Task: estimate the r²SCAN+rVV10 result for PtAu [P4/mmm] (+1% biaxial strain in the (110) plane).
Answer: atomic volume 16.3 Å3/atom

Q: What does DFT-PBEsol give for YSc2In2N5 [R3m, #160] (under biaxial strain of +1% in the (0001) plane)?
A: The computed min. direct gap is 1.756 eV.

Task: estimate the PBE+U result for NaFeS2O8 [P-3m1].
Answer: maximum atom-resolved spin moment 4.360 μ_B

Q: What does DFT-PBEsol give for Sn3GeSi2N8 [Pm, #6] (+2.4% biaxial (001) strain at constant perpendicular cell length) (remark: doubtful)?
A: The orientationally averaged effective hole mass (harmonic average) is 1.668 m0.

Q: What does DFT-PBEsol give for a sheet of In3GaTe2Se2 (+1% uniaxial strain in its plane, at right angles to a shortest lattice vector) (remark: doubtful)?
A: The E_vac − E_CBM is 4.37 eV.

Q: What does DFT-PBE give for Sr3BAsO3 [P6_3/mmc, #194]?
A: The second-order elastic constant C33 is 74.91 GPa and the second-order elastic constant C44 is 30.71 GPa.

Task: estimate the DFT-PBE result for HfSnO4 [Cmmm].
Answer: atomic volume 12.7 Å3/atom

Q: What does DFT-PBE give for Li3SeS2 [P4/mmm, #123] (under 15 GPa)?
A: The N(E) within ~0.2 eV of EF is 0.244 states/eV per atom.

As measured, TiO2 (P42/mnm) has a volume of 10.39 Å³/atom (diffraction).
Task: estimate the rev-vdW-DF2 result for rutile TiO2 [P42/mnm].
Answer: atomic volume 10.5 Å3/atom

Q: What does PW91 give for MgZnO2 [P3m1, #156] (P3m1 configuration, 12% heteroatomic pairs) (remark: doubtful: it includes the strain energy of another functional's geometry)?
A: The energy per atom referenced to the P3m1-ordered phase with 25% unlike pairs is 1.383 meV/atom.

Q: What does DFT-PBE give for Ca2ScTaO6 [P4/mmm] (remark: without LO-TO splitting)?
A: The highest phonon wavenumber at q = 0 (without LO–TO splitting) is 799 cm⁻¹.

Q: What does PET-OMat-S+D3(BJ) (machine-learned potential) give for 2H-WSe2 [P63/mmc] (+3.6% biaxial strain in the (0001) plane, other dimensions held)?
A: The E_strained − E_unstrained is 34.67 meV/atom and the mean in-plane normal stress in the tension-positive convention is 7.227 GPa.

Q: What does PBE+D3 give for Ga5AlP6 [Cm, #8] (-1% [010] uniaxial strain) (remark: doubtful)?
A: The electron effective mass m* is 0.33 m0.

Task: estimate the DFT-PBEsol result for Ga6P3AsSb2 [Pm, #6].
Answer: enthalpy of formation -0.24 eV/atom

Task: estimate the DFT-PBE result for Ba2TiSnO6 [Pmm2, #25] (under 9 GPa).
Answer: atomic volume 13.2 Å3/atom

In the lab, SiO2 (P6222) shows a = 4.999, c = 5.459 Å (β-quartz) and a density of 2.53 g/cm³ (β-quartz).
Q: What does DFT (LDA) give for silica [P6_222, #180]?
A: The a-axis lattice constant is 5.055 Å, the length of lattice vector c is 5.544 Å, the ρ is 2.439 g/cc and the average distance from each atom to its closest neighbor is 1.608 Å.